Simulation summary

[DFT (LDA)] cubic Al4 Cu3 Ni1 in Im-3m, no. 229: calculated band-gap energy = 0.00 eV
[DFT (LDA)] rhombohedral Cd1 Cl12 Ge1 Hf2 in R-3m, no. 166 (remark: doubtful: it includes the strain energy of another functional's geometry): CdHfCl6–GeHfCl6 mixing energy (R-3m endmembers as reference) = -1.033 meV per atom
[DFT (PBEsol)] ilmenite TiFeO3 (0001), 9.2 Å film: surface energy = 0.89 J/m2
[DFT (LDA)] cubic Ga1 Li1 Mg2 (110) in Fm-3m, no. 225, 6.9 Å film: calculated band-gap energy = 0.00 eV
[DFT (PBEsol)] B20 cobalt monosilicide (001) in P213, no. 198, 4.4 Å film: average nearest-neighbor distance = 2.264 Å, extent of the slab's atomic coordinates along the surface normal = 2.818 Å, shortest interatomic distance d_min = 2.251 Å
[DFT (PBE)] cubic Mn3Si (trimanganese silicide) in Fm-3m, no. 225, neutral Si on the Mn site (Si_Mn) (next to 8 Mn), 32-atom cell, Mn-rich (remark: doubtful): ΔEf = 1.29 eV
[DFT (PBEsol)] Be2ZnCd3Te6 in P1: static relative permittivity = 11.0
[DFT (LDA)] monoclinic Nb1 S4 W1 in Cm, no. 8, 2D slab, 2 layers: E_vac − EF = 6.18 eV
[DFT (LDA)] trigonal C2 Ge1 Si2 Sn1 (11-20) in P3m1, no. 156, 5.2 Å film: surface energy = 1.21 J/m2
[rVV10] WMoTe4 in Cm, Cr substituting for W, 1 in 6: cell spin magnetic moment = 0.000 μ_B, maximum local spin moment = 1.044 μ_B
[optB86b-vdW] L12 MnPt3: magnetic moment = 1.05 μB/atom [measured: saturation moment per atom 1.01 μB]
[PET-OMat-S (machine-learned potential)] orthorhombic Hf3 Si8 Ta3 Ti2 in Pmm2, no. 25: E_form = -0.39 eV/atom
[DFT (PBE)] ZrTiSi2 in Pmn21: bulk modulus B0 = 143 GPa
[DFT (LDA)] MgCuSn in F-43m, (110) surface, 6.5 Å film: E_vac − EF = 4.38 eV
[r²SCAN+D3(BJ)] monoclinic Al1 As3 Ga1 In2 P1 (010) in Cm, no. 8, 10.3 Å film (remark: doubtful: it includes the strain energy of another functional's geometry): surface energy = 0.84 J/m2
[DFT (LDA)] monoclinic In4 S3 Te3 in Cm, no. 8, 2D slab, 2 layers (remark: doubtful: the gap is so narrow that the bands may be crossed or inverted): calculated band-gap energy = 0.03 eV
[PET-OMat-S (machine-learned potential)] Ga4AlP4As in Imm2: bulk modulus B0 = 73 GPa
[PET-MAD-S 1.6 (machine-learned potential)] Ga2NP in R3m, (11-20) surface, 3.5 Å film: surface energy = 0.46 J/m2
[DFT (PBEsol)] orthorhombic Ir1 O5 W1 (010) in Amm2, no. 38, 3.9 Å film: calculated band-gap energy = 0.00 eV
[rev-vdW-DF2] orthorhombic O4 Sn1 Ti1 (010) in Cmmm, no. 65, 10.1 Å film: calculated lowest direct bandgap = 1.468 eV
[DFT (PBE)] rhombohedral Ge1 Mg2 O6 Ti1 in R3, no. 146, neutral Mg on the Ti site (Mg_Ti), 40-atom cell: average outward breathing displacement of the defect's nearest neighbours = 0.082 Å, maximum atomic displacement in the host lattice = 0.112 Å
[DFT (PBEsol)] ZrB12 in Fm-3m, (001) surface, 3.7 Å film: surface energy = 3.90 J/m2
[RPBE] ScAlTaNbO8 in Cm: average electron effective mass = 1.22 m₀
[DFT (PBEsol)] orthorhombic S1 Se1 Sn1 (110) in Imma, no. 74, 8.0 Å film: ionisation energy = 5.81 eV
[DFT (PBE)] rhombohedral Li2 N1 O6 P1 in R32, no. 155: E_form = -1.49 eV/atom
[PBE+D4] orthorhombic In3 P2 Sb1 (100) in Imm2, no. 44, 8.7 Å film: surface energy = 0.64 J/m2
[DFT (PBE)] monoclinic Nb1 O7 Sc1 Y2 in Cm, no. 8: hole effective mass (harmonic mean over directions) = 2.622 m₀, Hill shear modulus = 34.80 GPa, Young's modulus (Voigt–Reuss–Hill average) = 94.36 GPa, Poisson's ratio from the Hill-averaged bulk and shear moduli = 0.356, polycrystalline longitudinal sound velocity = 6.220 km/s
[PBEsol+D3] tetragonal Ba1 Cl4 Sr1 in P4/mmm, no. 123: calculated lowest direct bandgap = 5.448 eV
[PBE+D3(BJ)] MoSeTe in R3m, sheet, 5 layers: energy of cleavage = 0.70 J/m2
[PBE+D3] monoclinic Ga1 In3 P4 in Cm, no. 8: calculated band-gap energy = 0.64 eV [measured: In0.75Ga0.25P (P63mc): band gap 1.6 eV (nanostructure, 10 K, photoluminescence assigned to band-to-band emission)]
[DFT (r2SCAN)] bcc indium: length of lattice vector a = 3.762 Å, density = 7.159 g cm⁻³, average nearest-neighbor distance = 3.258 Å, shortest interatomic distance d_min = 3.258 Å [measured: In (distorted ccp, I4/mmm): density 7.31 g/cm³]
[PET-OMat-S (machine-learned potential)] PbSnSTe in R3m, (11-20) surface, 4.4 Å film: surface energy = 0.13 J/m2